## tetragonal CrCaO2 (space group P4/mmm, No. 123)
r2SCAN linear response, Monte Carlo results
T_N (linear response): 762 K

## BaLaAgCuO4 (space group P4mm)
r2SCAN linear response, Monte Carlo results
T_N (linear response): 222 K

## tetragonal TaOsK2O6 (space group P4/mmm, No. 123), transition: Néel
r2SCAN linear response, Monte Carlo results
T_N (linear response): 651 K

## orthorhombic RuKF4 (space group Cmcm, No. 63)
r2SCAN linear response, Monte Carlo results
T_N (linear response): 40 K

## tetragonal potassium ferrite (space group I-42d, No. 122)
r2SCAN linear response, Monte Carlo results
T_N (linear response): 983 K
expt.: KFeO2 (Pbca): Néel temperature 1000 K (roughly, by neutron diffraction, on a powder)

## orthorhombic barium nickel fluoride (space group Cmc2_1, No. 36)
r2SCAN linear response, Monte Carlo results
T_N (linear response): 70 K
expt.: Néel temperature 70 K

## tetragonal Re2Ba3O7 (space group I4/mmm, No. 139)
r2SCAN linear response, Monte Carlo results
T_N (linear response): 789 K

## orthorhombic ReCaO3 (space group Pnma, No. 62), transition: Néel
r2SCAN linear response, Monte Carlo results
T_N (linear response): 805 K

## monoclinic CoCaBaN2 (space group C2/m, No. 12)
r2SCAN linear response, Monte Carlo results
T_N (linear response): 33 K

## NiFe3O5F (space group P21), transition: Néel
r2SCAN+U linear response, Monte Carlo results
T_N (linear response): 649 K

## orthorhombic barium monoferrite (space group Cmc2_1, No. 36)
r2SCAN linear response, Monte Carlo results
T_N (linear response): 911 K
expt.: Néel temperature 880 K (orthorhombic)

## RbFeF4 (space group P4/mbm), transition: Néel
PBE+U linear response, Monte Carlo results
T_N (linear response): 207 K
expt.: RbFeF4 (phase not stated): Néel temperature 133 K (single crystal, Mössbauer spectroscopy)

## tetragonal potassium dithioferrate (space group I-42d, No. 122)
r2SCAN linear response, Monte Carlo results
T_N (linear response): 1017 K
expt.: KFeS2 (C2/c): Néel temperature 250 K (single crystal, neutron diffraction)

## FeVF6 (space group P4/mmm)
r2SCAN linear response, Monte Carlo results
T_N (linear response): 280 K

## Sr3Fe2O5 (space group Immm)
r2SCAN linear response, Monte Carlo results
T_N (linear response): 238 K

## tetragonal CrAlTl2F6 (space group I4/mmm, No. 139), transition: Néel
r2SCAN linear response, Monte Carlo results
T_N (linear response): 44 K